First-principles data

PBE predicts that HfZrSnO6 (P3m1) has a direction-averaged hole mass m_h (harmonic mean) of 0.992 m_0.
PBE gives AuCuSn2 (Pnnm) (-1% uniaxial strain along [010]) an average volume per atom of 21.6 Å3/atom.
PBEsol predicts that Mn2NBr (R-3m) (remark: not the ground state) has an average volume per atom of 12.7 Å3/atom.
PBE+D3(BJ) gives trigonal S3SeTi2 (#156) ((0001) in-plane biaxial strain of -2.4%) a cell parameter a of 3.304 Å, a c of 11.73 Å, a calculated density of 4.055 g/cc, an average nearest-neighbor distance of 2.413 Å, a distance from sulfur to the closest atom in its first coordination shell of 2.375 Å and a longest center-to-vertex distance in the S coordination polyhedron of 2.402 Å.
PBEsol gives CoCuSn (P63/mmc) a density of states within about 0.2 eV of the Fermi energy of 0.694 states/eV per atom.
MACE-MPA-0 (machine-learned potential) predicts that orthorhombic NbO6Ti2 (#21) has an enthalpy of formation of -2.95 eV/atom.
PBEsol gives Li8PbO6 (R-3) a cell parameter a of 5.535 Å, a c of 15.64 Å, a calculated density of 4.305 g/cc, an average nearest-neighbor distance of 1.930 Å, a distance from oxygen to the closest atom in its first coordination shell of 1.875 Å and a longest center-to-vertex distance in the O coordination polyhedron of 2.199 Å. In the lab, Li8PbO6 (R-3) shows a = 5.543, c = 15.63 Å (diffraction).
PBE predicts that trigonal CrMoN2 (#164) (remark: doubtful; without LO-TO splitting) has a maximum zone-center phonon frequency (no LO-TO splitting) of 616 cm-1.
PBEsol predicts that hexagonal AgIn (#187) (under uniaxial strain of +1% in the [11-20] direction) has a c of 4.509 Å, a calculated density of 9.249 g/cc, an average nearest-neighbor distance of 2.911 Å, a distance from indium to the closest atom in its first coordination shell of 2.911 Å, a longest center-to-vertex distance in the In coordination polyhedron of 3.223 Å and an average transverse strain of -0.344 %.
HSE06@PBE gives cubic CaF2 ((001) in-plane biaxial strain of -1%) a calculated E_g of 9.23 eV. Measurements on unstrained CaF2 (Fm-3m) find a band gap of 12.0 eV (approximate value).
revPBE gives orthorhombic CdMgSSe (#25) a wavenumber of the lowest-lying optical phonon at the Brillouin zone centre (negative if imaginary) of 67.25 cm-1.
HSE06 gives trigonal Cd3S2Se (#156) a calculated E_g of 1.81 eV.
SevenNet-0 (machine-learned potential) gives hexagonal CInNbTi (#186) a C44 of 45.74 GPa.
MACE-MPA-0 (machine-learned potential) gives trigonal C8PbSi7 (#156) an average volume per atom of 11.5 Å3/atom.
HSE03 gives tetragonal MgO6Sn5 (#99) (keeping the CdSn5O6 lattice) a calculated direct band gap of 1.997 eV.
PET-OMat-S (machine-learned potential) predicts that LiMnF3 (R-3) (-0.5% biaxial strain in the (11-20) plane) has an average volume per atom of 11.7 Å3/atom.